First-principles data

Formula; Space group; Functional; Remark; Result; experiment
InBi; F-43m; optPBE-vdW; -; mean density of states in a window of roughly ±0.4 eV centred on E_F 0.171 states/eV per atom; -
orthorhombic MgLaScCd; #44; r²SCAN+SOC; -; mean density of states in a window of roughly ±0.4 eV centred on E_F 1.000 states/eV per atom; -
tetragonal RhCd₂; #123; HSE03; -; "mean density of states in a window of roughly ±0.4 eV centred on E_F 0.268 states/eV per atom; G_Hill 43.77 GPa; Young's modulus E in the Hill approximation 113.4 GPa; ω_max(Γ) of the simulation cell 222.1 cm⁻¹; VRH Poisson's ratio 0.296; polycrystalline longitudinal sound velocity 4.172 km/s"; -
TaZrVN3; P3; HISS+SOC; -; mean density of states in a window of roughly ±0.4 eV centred on E_F 0.216 states/eV per atom; -
tetragonal TaV₃Pt₄; #139; HSE06; -; "mean density of states in a window of roughly ±0.4 eV centred on E_F 0.459 states/eV per atom; G_Hill 156.7 GPa; Young's modulus E in the Hill approximation 393.8 GPa; ω_max(Γ) of the simulation cell 255.2 cm⁻¹; VPt–TaPt mixing energy (P4/mmm endmembers as reference) -6.949 meV atom⁻¹; VRH Poisson's ratio 0.257"; -
TiCrSe2; P-31m; LDA; doubtful; "mean density of states in a window of roughly ±0.4 eV centred on E_F 0.858 states/eV per atom; spin polarization near the Fermi level -0.79 %; maximum local spin moment 2.735 μ_B"; -
orthorhombic MgHfCuIn; #44; HSE06; -; mean density of states in a window of roughly ±0.4 eV centred on E_F 0.293 states/eV per atom; -
orthorhombic Sr₂PtCuP₂; #38; LDA; doubtful; mean density of states in a window of roughly ±0.4 eV centred on E_F 0.293 states/eV per atom; -
monoclinic Y₆C₂NO₃; #12; r²SCAN-L; -; mean density of states in a window of roughly ±0.4 eV centred on E_F 0.141 states/eV per atom; -
AlCo6P4; P-6m2; LDA; -; mean density of states in a window of roughly ±0.4 eV centred on E_F 0.571 states/eV per atom; -
hexagonal WSi₂C₃; #186; MS-PBEl; -; mean density of states in a window of roughly ±0.4 eV centred on E_F 0.286 states/eV per atom; -
tetragonal Ti₃Fe₂Pd; #123; r2SCAN; -; mean density of states in a window of roughly ±0.4 eV centred on E_F 0.606 states/eV per atom; -
rhombohedral Y₂Rh₃Ge; #166; BEEF-vdW; -; mean density of states in a window of roughly ±0.4 eV centred on E_F 0.553 states/eV per atom; -
triclinic HfTa₂Nb₂; #2; HSE06; -; mean density of states in a window of roughly ±0.4 eV centred on E_F 1.028 states/eV per atom; -
orthorhombic MnNiAl₂; #65; LDA; -; "mean density of states in a window of roughly ±0.4 eV centred on E_F 0.525 states/eV per atom; spin polarization near the Fermi level -27.25 %; maximum local spin moment 1.988 μ_B"; -
tetragonal AgCuAl₄; #124; vdW-DF-cx; -; mean density of states in a window of roughly ±0.4 eV centred on E_F 0.320 states/eV per atom; -
orthorhombic TaAu; #65; OFR2; -; mean density of states in a window of roughly ±0.4 eV centred on E_F 0.729 states/eV per atom; -
tetragonal HfTi₅N₆; #123; r²SCAN+SOC; -; mean density of states in a window of roughly ±0.4 eV centred on E_F 0.386 states/eV per atom; -
orthorhombic Ta₃Sn; #65; LDA; -; mean density of states in a window of roughly ±0.4 eV centred on E_F 0.692 states/eV per atom; -
VAu4; C2/m; r2SCAN; -; "mean density of states in a window of roughly ±0.4 eV centred on E_F 0.450 states/eV per atom; maximum local spin moment 2.444 μ_B"; VAu4 (I4/m): ordered moment = 1 μB (for V, pulsed-field magnetization)
orthorhombic BaZn₂AlGe; #42; r2SCAN; -; mean density of states in a window of roughly ±0.4 eV centred on E_F 0.304 states/eV per atom; -
Nb5VC6; P-3m1; r²SCAN-L; -; mean density of states in a window of roughly ±0.4 eV centred on E_F 0.421 states/eV per atom; -
tetragonal LaRuCoB₂; #119; optPBE-vdW; -; mean density of states in a window of roughly ±0.4 eV centred on E_F 0.490 states/eV per atom; -
tetragonal RuAsO₄; #109; HISS; -; mean density of states in a window of roughly ±0.4 eV centred on E_F 0.197 states/eV per atom; -